DFT results

AlGaN2 [P-4m2, No. 115] by r²SCAN0 => computed max. energy gap near EF 5.136 eV, computed highest occupied to lowest unoccupied eigenvalue gap 5.136 eV
GaAl3N4 [P-43m, No. 215], neutral gallium vacancy (V_Ga), 32 atoms per supercell by PBE+rVV10L => computed max. energy gap near EF 2.589 eV, computed highest occupied to lowest unoccupied eigenvalue gap 0.619 eV [experiment: Al0.75Ga0.25N (alloy, wurtzite, P63mc): band gap = 5.25 eV (film, 300 K, deep-UV photoluminescence)]
Sc2InAlN4 [R-3m], neutral Sc-on-In antisite, 32-atom cell by HSE06 => computed max. energy gap near EF 2.333 eV, computed highest occupied to lowest unoccupied eigenvalue gap 2.333 eV
zinc silicon nitride (ZnSiN2) [R3m, No. 160], neutral zinc on the silicon site (Zn_Si), -1.2% biaxial strain in the (0001) plane of the ordered structure, 28-atom supercell by r2SCAN => computed max. energy gap near EF 1.840 eV, computed highest occupied to lowest unoccupied eigenvalue gap 0.000 eV
GeSiN2O [Cm, No. 8] by PBE+D3(BJ) => computed max. energy gap near EF 3.639 eV, computed highest occupied to lowest unoccupied eigenvalue gap 3.639 eV
potassium hexafluoroniobate(V) (KNbF6) [P4_2/mcm, No. 132] by HSE06@PBE => computed max. energy gap near EF 8.075 eV, computed highest occupied to lowest unoccupied eigenvalue gap 8.075 eV
CoNiTi2O6 [R3, No. 146] by PBE => computed max. energy gap near EF 0.473 eV, computed highest occupied to lowest unoccupied eigenvalue gap 0.473 eV
Be4TeO7 [F-43m, No. 216], neutral tellurium vacancy (V_Te), 48 atoms per supercell by PBE => computed max. energy gap near EF 1.054 eV, computed highest occupied to lowest unoccupied eigenvalue gap 0.203 eV
NaCuSe [P4/nmm] by HSE06 => computed max. energy gap near EF 1.271 eV, computed highest occupied to lowest unoccupied eigenvalue gap 1.271 eV
LiZnSb [F-43m], Si substituting for Sb, 1 in 8 by mBJ => computed max. energy gap near EF 1.183 eV, computed highest occupied to lowest unoccupied eigenvalue gap 0.000 eV
SnMgO2 [P2_1/m, No. 11] by PBE0 => computed max. energy gap near EF 3.271 eV, computed highest occupied to lowest unoccupied eigenvalue gap 3.271 eV
Mg3ZnO4 [Pm-3m, No. 221], silver-for-zinc substitution (Ag_Zn), 1 in every 4 substituted by PBEsol => computed max. energy gap near EF 1.413 eV, computed highest occupied to lowest unoccupied eigenvalue gap 0.000 eV
AlIn2GaAs4 [P-42m, No. 111] by HSE06 => computed max. energy gap near EF 1.186 eV, computed highest occupied to lowest unoccupied eigenvalue gap 1.186 eV
B2NP [R3m, No. 160], neutral phosphorus vacancy (V_P), 52 atoms per supercell by PBEsol => computed max. energy gap near EF 0.586 eV, computed highest occupied to lowest unoccupied eigenvalue gap 0.586 eV
GeSi3 [Amm2, No. 38], neutral silicon vacancy (V_Si) (next to 1 Ge and 3 Si), biaxial ε∥ = +0.75% on (11-20), 32 atoms/cell by HSE06@PBE => computed max. energy gap near EF 0.952 eV, computed highest occupied to lowest unoccupied eigenvalue gap 0.952 eV
MgInAlO4 [R3m] by HSE06 => computed max. energy gap near EF 4.081 eV, computed highest occupied to lowest unoccupied eigenvalue gap 4.081 eV